hexagonal ordered W0.5Mo0.5Ru3 (space group P-6m2), +2% [0001] uniaxial strain
functional: PET-OMAD-S (machine-learned potential)
energy relative to the unstrained cell: 8.031 meV/atom
uniaxial stress, positive in tension: 9.232 GPa

L11 CoPt (space group R-3m)
functional: PBE
density: 15.50 g/cm³
mean distance to the nearest neighbour: 2.659 Å
lattice constant a: 2.701 Å
lattice constant c: 12.92 Å
mean distance from the Co site to its 12 nearest neighbours: 2.680 Å
experimental value: CoPt (phase not stated): density = 15.7 g/cm³ (X-ray density)

trigonal NaCs2I3 (space group P-3m1)
functional: GW (G₀W₀@PBE)
computed smallest direct gap: 5.566 eV

rhombohedral PtGe3SSe3 (space group R3m)
functional: r2SCAN
density of states within about 0.2 eV of the Fermi level: 0.612 states/eV per atom

wurtzite ZnO, +1.5% [0001] uniaxial strain
functional: PBEsol
computed band gap: 0.7 eV
experimental value: unstrained ZnO (wurtzite, P63mc): band gap = 3.2 eV

CaF2 (space group Pmc21), +3.38% shear strain between [100] and [010]
functional: PBE
mean distance to the nearest neighbour: 2.284 Å
shortest distance from Ca to its first shell of neighbours: 2.220 Å
longest distance from Ca to its first shell of neighbours: 2.453 Å

orthorhombic Nb2Cs2I3Br3 (space group Amm2), (001) in-plane biaxial strain of -0.5%
functional: LDA
lattice constant a: 5.722 Å
lattice constant b: 7.947 Å
lattice constant c: 14.16 Å
density: 5.530 g/cm³
mean distance to the nearest neighbour: 2.860 Å
shortest distance from Br to its first shell of neighbours: 2.670 Å

orthorhombic AlIn2N3 (space group Cmc21), -2% [010] uniaxial strain
functional: PET-OMAD-S+D3(BJ) (machine-learned potential)
volume: 13 Å³ per atom

trigonal Al2InYO6 (space group P-3m1), keeping the ScInAl2O6 lattice
functional: HSE06
computed band gap: 4.8 eV

tetragonal TiScLa2O6 (space group P4/mmm)
functional: PBE
density: 5.977 g/cm³
mean distance to the nearest neighbour: 2.150 Å
lattice constant a: 5.678 Å
lattice constant c: 4.021 Å
mean distance from the Ti site to its 6 nearest neighbours: 1.976 Å

orthorhombic InMg2N (space group Cmcm)
functional: PET-MAD-S 1.6 (machine-learned potential)
volume: 17 Å³ per atom

GeO2, two-dimensional crystal
functional: PBE+SOC
ionization energy: 8.4 eV

GeSnS2Se2, two-dimensional crystal, -1.2% equibiaxial in-plane strain
functional: HSE06
computed band gap: 0.9 eV

tetragonal ordered Sc0.5In0.5N (space group P4/mmm), -1% [001] uniaxial strain
functional: PET-MAD-S 1.6 (machine-learned potential)
remark: without LO-TO splitting
highest zone-center phonon: 539 cm⁻¹

orthorhombic MoTa2Se8 (space group Cmmm)
functional: vdW-DF-cx
volume: 29 Å³ per atom

inverse perovskite InLa3N
functional: SevenNet-l3i5 (machine-learned potential)
volume: 27 Å³ per atom
experimental value: volume = 26.96 Å³/atom (diffraction)

orthorhombic Zn3Hg2SeTe4 (space group Imm2), (001) in-plane biaxial strain of -3%
functional: Stillinger-Weber (force field)
volume: 29 Å³ per atom

cubic AgNi4Er (space group F-43m)
functional: PBEsol
largest spin moment on one atom: 2.604 μB

GaScO3 (space group C2/m)
functional: SevenNet-0+D3(BJ) (machine-learned potential)
shear modulus (Hill average): 59.32 GPa
Young's modulus (Hill average): 156.2 GPa
Poisson's ratio (Hill average): 0.317
longitudinal speed of sound in a polycrystal: 6.982 km/s
transverse speed of sound in a polycrystal: 3.617 km/s
elastic Debye temperature: 527.7 K

monoclinic ScMg4RbAs4 (space group P2/m)
functional: LDA
computed band gap: 0.3 eV

cubic Pd4LaGd (space group F-43m)
functional: LDA
magnetic moment: 1.2 μB per atom

rhombohedral Al3In2Sc2N7 (space group R3m), (0001) in-plane biaxial strain of +3%
functional: LDA
computed smallest direct gap: 1.558 eV

trigonal Cd2BaCSe (space group P3m1)
functional: LDA
formation energy: -0.1 eV per atom

orthorhombic TaFeO4 (space group Cmm2)
functional: LDA
remark: not the ground state; doubtful: it includes the strain energy of another functional's geometry
formation energy: -2.4 eV per atom